DFT results

| crystal | space group | case | functional | remark | result | observed |
|---|---|---|---|---|---|---|
| AlPt<sub>7</sub>Ge<sub>2</sub> (100) | I4/mmm | thickness t = 6.0 Å | r2SCAN | - | mean density of states in a window of roughly ±0.2 eV centred on E<sub>F</sub> 0.393 states/eV per atom | - |
| AgSrP | P6<sub>3</sub>/mmc | Ge replacing P, 1 out of 8 | r2SCAN | - | cell length a 4.403 angstrom; unit-cell parameter c 8.448 angstrom; average distance from the impurity site to the 3 nearest atoms 2.570 angstrom; lattice volume change on a per-atom basis 1.377 % | - |
| Co<sub>8</sub>ScMo<sub>3</sub> | C2 | widely separated impurity pair | HSE12s | - | mean density of states in a window of roughly ±0.4 eV centred on E<sub>F</sub> 0.422 states/eV per atom; DOS spin polarization near E<sub>F</sub> 18.94 %; total magnetization of the cell 32.09 μ_B; maximum site-projected spin moment 2.432 μ_B | - |
| AlSc<sub>3</sub>N<sub>2</sub> | P6<sub>3</sub>/mmc | O replacing N, 1 out of 16 | HISS | - | mean density of states in a window of roughly ±0.4 eV centred on E<sub>F</sub> 0.251 states/eV per atom | - |
| Al<sub>8</sub>CuRu<sub>3</sub> | Immm | - | PBEsol | - | lowest q = 0 optical phonon frequency ν<sub>opt</sub> (minus sign if imaginary) 68.83 1/cm | - |
| CrBa<sub>2</sub>O<sub>3</sub>F (100) | P4/nmm | thickness t = 9.8 Å | HSE06 | - | net magnetization 0.43 μB per atom | - |
| Tl<sub>3</sub>Fr<sub>2</sub>I<sub>5</sub> | C2/m | neutral Tl vacancy (5-fold site), 30-atom cell, chemical potentials of the pure elements | PET-MAD-S 1.6+D3(BJ) (machine-learned potential) | - | formation energy 0.14 eV | - |
| β-InSe | - | Cu replacing In, 1 out of 16 | HSE06+D3 | - | theoretical largest spacing between adjacent energy levels near the Fermi level 0.595 eV; theoretical occupied-unoccupied gap 0.595 eV | InSe (P63/mmc): band gap 1.34 eV (as the energy of the lowest free exciton, at 17 K, by optical absorption, on a single crystal) |
| LaPdZnGa2 | I-4m2 | - | r2SCAN+SOC | - | mean density of states in a window of roughly ±0.2 eV centred on E<sub>F</sub> 0.617 states/eV per atom | - |
| V2Mo5 | C2/m | - | LDA | doubtful: it includes the strain energy of another functional's geometry | heat of formation -0.09 eV per atom | - |
| AlB2-type YB<sub>2</sub> | P6/mmm | Ti replacing Y, 1 out of 8 | r2SCAN | - | substitution energy E<sub>sub</sub> -0.38 eV | - |
| GaHg<sub>2</sub>CsTe<sub>4</sub> (001) | I222 | thickness t = 9.4 Å | PBEsol+D3 | - | CBM depth below vacuum 3.65 eV | - |
| Ga<sub>3</sub>Zn<sub>8</sub>Sr<sub>3</sub> | P-1 | neutral Ga vacancy (5-fold site), cell size N<sub>atoms</sub> = 28 | r2SCAN | - | mean density of states in a window of roughly ±0.4 eV centred on E<sub>F</sub> 0.376 states/eV per atom | - |
| Bi<sub>2</sub>Cu<sub>2</sub>O<sub>2</sub>SSe | P4mm | - | HSE06+D3(BJ) | - | theoretical lowest direct band-gap energy E<sub>dir</sub> 1.490 eV; hole conductivity effective mass (directional harmonic mean) 0.598 m_e | BiCuOS0.5Se0.5 (alloy, P4/nmm): band gap 0.89 eV (infrared diffuse reflectance) |
| K2PdCdHgCl8 | Cm | - | PBEsol | doubtful: the cell and its end members may not have kept one structure | ΔH<sub>mix</sub> relative to K<sub>2</sub>PdHg<sub>2</sub>Cl<sub>8</sub> (C2/m) and K<sub>2</sub>PdCd<sub>2</sub>Cl<sub>8</sub> (C2/m) 3.530 meV/atom | - |
| trirutile Bi<sub>2</sub>MgO<sub>6</sub> | - | Cr replacing Mg, 1 out of 4 | AM05 | doubtful: the moment doesn't fit the electron count, so bands are partly filled on this k-mesh | total magnetization of the cell 2.973 μ_B; maximum site-projected spin moment 2.522 μ_B | - |
| VK<sub>2</sub>Br<sub>6</sub> | Fm-3m | neutral vanadium vacancy, cell size N<sub>atoms</sub> = 36 | r2SCAN | - | maximum site-projected spin moment 0.913 μ_B | - |
| InPdRhY | F-43m | - | r2SCAN | - | mean density of states in a window of roughly ±0.2 eV centred on E<sub>F</sub> 0.644 states/eV per atom; average v<sub>F</sub> 5.076 10⁵ m/s | - |
| Ga2PSb | Cm | (010) surface, 10.2 Å film | r2SCAN | - | surface energy σ 0.62 J/m^2 | - |
| Pt<sub>4</sub>Rh<sub>4</sub>Ru | - | (100) film, thickness t ≈ 8 Å (ordered-cell indices) | HISS | - | theoretical VBM–CBM gap 0.00 eV | - |
| NiMg<sub>5</sub>O<sub>6</sub> | C2/m | - | optPBE-vdW | - | maximum site-projected spin moment 1.537 μ_B | - |
| SnHgNa<sub>2</sub>Se<sub>4</sub> | I-42m | - | PBEsol | - | cell volume per atom 24.8 Å3/atom | - |
| SnCsFBr<sub>2</sub> (010) | P2<sub>1</sub>/m | thickness t = 13.1 Å | PET-MAD-S 1.6 (machine-learned potential) | - | surface energy σ 0.17 J/m^2 | - |
| Cd3Se2Te | Fdd2 | S substituting for Se (site 2 of 3), 1 in 8 | r2SCANh | - | theoretical largest spacing between adjacent energy levels near the Fermi level 1.571 eV; theoretical occupied-unoccupied gap 1.571 eV | - |
| Y<sub>2</sub>CI<sub>2</sub> | P-3m1 | sheet, 2L | optB88-vdW | - | CBM depth below vacuum 4.87 eV | - |
| Y<sub>3</sub>As<sub>2</sub>Bi (10-10) | P-3m1 | thickness t = 3.6 Å | PBEsol | - | surface energy σ 1.46 J/m^2 | - |
| As<sub>3</sub>Se<sub>4</sub> | - | Sb replacing As (site 1 of 2) in a sheet, 1 out of 12 | GAM | doubtful | mean density of states in a window of roughly ±0.4 eV centred on E<sub>F</sub> 0.386 states/eV per atom | - |
| Ga<sub>4</sub>InP<sub>4</sub>As (11-20) | R3m | thickness t = 5.9 Å | HSE06 | - | CBM depth below vacuum 4.65 eV | - |
| PdAu6Sn | P-6m2 | neutral Au vacancy (site 2 of 2), 24-atom cell | r2SCAN+SOC | - | mean density of states in a window of roughly ±0.4 eV centred on E<sub>F</sub> 0.340 states/eV per atom | - |
| RhIrY<sub>2</sub> | P4/mmm | neutral Ir vacancy, cell size N<sub>atoms</sub> = 32 | r2SCAN+SOC | - | mean density of states in a window of roughly ±0.4 eV centred on E<sub>F</sub> 0.448 states/eV per atom | - |
| AgIn2Te3I | Cm | (010) surface, 8.9 Å film | AM05 | doubtful: it includes the strain energy of another functional's geometry | surface energy σ 0.30 J/m^2 | - |
| HfNiGe | F-43m | (110) surface, 12.3 Å film | LDA | doubtful: it includes the strain energy of another functional's geometry | surface energy σ 2.53 J/m^2 | - |